crystal  symmetry  case  method  remark  highest-frequency Γ mode without LO–TO splitting [cm-1]  observed
LaScCu2O4  P-3m1  -  DFT (PBEsol)  without LO-TO splitting  716  -
LaScPt2Ga2  P-3m1  -  PET-MAD-S 1.6 (machine-learned potential)  without LO-TO splitting  215  -
InAl4P5  R3m  +1% biaxial strain in the (0001) plane  r2SCAN meta-GGA  without LO-TO splitting  473  -
PdPtAgGa  I4/mmm  -  SevenNet-0 (machine-learned potential)  without LO-TO splitting  209  -
Mn6AlGaN2  Fm-3m  -  HSE06 hybrid DFT  doubtful; without LO-TO splitting  542  -
NiPbF6  R-3  -  PET-OMat-S (machine-learned potential)  without LO-TO splitting  513  -
ZnMnF6  R-3  -  r2SCAN meta-GGA  without LO-TO splitting  636  -
Ti3S5Se  Cm  on the lattice of Ge3S5Se  r²SCAN+rVV10  without LO-TO splitting  370  -
In3Ga  Pm-3m  -  optPBE-vdW  without LO-TO splitting  104  -
HgZnSe2  I-42d  at 4.5 GPa  DFT (PBEsol)  without LO-TO splitting  249  -
Sn2Ge2S3Se  Cm  -  r2SCAN meta-GGA  doubtful: it relaxed to a cell whose proportions differ from the given one's by over 8%; without LO-TO splitting  251  -
MgZn3S2Se2  R3m  -  MACE-MPA-0 (machine-learned potential)  without LO-TO splitting  333  -
ZrWS2Te2  P3m1  -  r²SCAN+rVV10  without LO-TO splitting  369  -
Ba2AsPS6  R3  on the lattice of Ca2AsPS6  MACE-MPA-0+D3(BJ) (machine-learned potential)  without LO-TO splitting  612  -
Zr2Hf3Ir  R-3m  -  MACE-MPA-0 (machine-learned potential)  without LO-TO splitting  154  -
LuTeCl  P4/nmm  on the lattice of CeTeCl  DFT (PBEsol)  without LO-TO splitting  239  -
AlBAs2  P-4m2  +1% biaxial strain in the (001) plane  DFT (PBEsol)  without LO-TO splitting  596  -
omega-phase niobium metal  -  -1.5% uniaxial strain along [1-100]  HSE06 hybrid DFT  without LO-TO splitting  208  -
Ag2Pb2S3  C2/m  -  PET-OMAD-S (machine-learned potential)  without LO-TO splitting  272  -
AlBiO4  P3121  -  r²SCAN+D4  without LO-TO splitting  856  -
Nb2Ag  I4/mmm  -  DFT (PBEsol)  without LO-TO splitting  218  -
ScGe  Cmcm  -  HISS  without LO-TO splitting  278  -
La4Ag3Zn  P4/mmm  at 4 GPa  PET-OMAD-S (machine-learned potential)  doubtful: it relaxed to a cell whose proportions differ from the given one's by over 8%; without LO-TO splitting  141  -
TaNb5S6  P-31m  +1% biaxial strain in the (0001) plane  HSE06 hybrid DFT  without LO-TO splitting  390  -
La3Tl3S3TeSe2  Cm  +3.6% shear strain between [100] and [010]  DFT (PBEsol)  without LO-TO splitting  225  -
NiZnGa  Imma  -  DFT (PBEsol)  without LO-TO splitting  318  -
cubic gallium(III) arsenide  -  -  vdW-DF3-opt1  without LO-TO splitting  262  highest zone-centre phonon 269 cm⁻¹ (far-infrared ellipsometry)
AuAgIn  F-43m  -  r2SCAN meta-GGA  without LO-TO splitting  135  -
RbLaO2  R-3m  -  PET-OMAD-S (machine-learned potential)  without LO-TO splitting  393  -
CsCl-type NiMn  -  -0.8% uniaxial strain along [110]  HSE06 hybrid DFT  without LO-TO splitting  261  -
scandium mononitride  R3m  -  r2SCAN meta-GGA  without LO-TO splitting  689  ScN (Fm-3m): highest zone-centre phonon 340.7 cm⁻¹ (film, spectroscopic ellipsometry)
BaCu2S2  I41/amd  -3% biaxial strain in the (001) plane, other dimensions held  DFT (PBEsol)  without LO-TO splitting  412  -